Calculated properties

| Formula | Symmetry | System | lab value | Theory | Magnetic moment per atom [Bohr magnetons per atom] |
|---|---|---|---|---|---|
| CrY2N | No. 166 | (0001)-plane biaxial strain: -1.5% | - | DFT (r2SCAN) | 0.8 |
| Fe3GaZn2 | P6/mmm | on the lattice of Fe3GaSn2 | - | hybrid DFT (HSE06) | 0.0 |
| NiCo5Nb2 | No. 65 | - | - | DFT (PBEsol) | 0.4 |
| Cs2KMoBrF5 | I4mm | +3% biaxial strain in the (001) plane | - | hybrid DFT (HSE06) | 0.3 |
| VCdO3 | No. 63 | - | VCdO3 (Pnma): net moment 0.2 μB/atom (roughly, at 2 K, by SQUID magnetometry, on a polycrystal) | hybrid DFT (HSE06) | 0.2 |
| rutile VO2 | P42/mnm | - | - | hybrid DFT (HSE06) | 0.3 |
| RhIrFeGe | No. 216 | - | - | LDA (VWN) | 0.9 |
| Ir3Fe | No. 123 | - | - | OFR2 | 0.0 |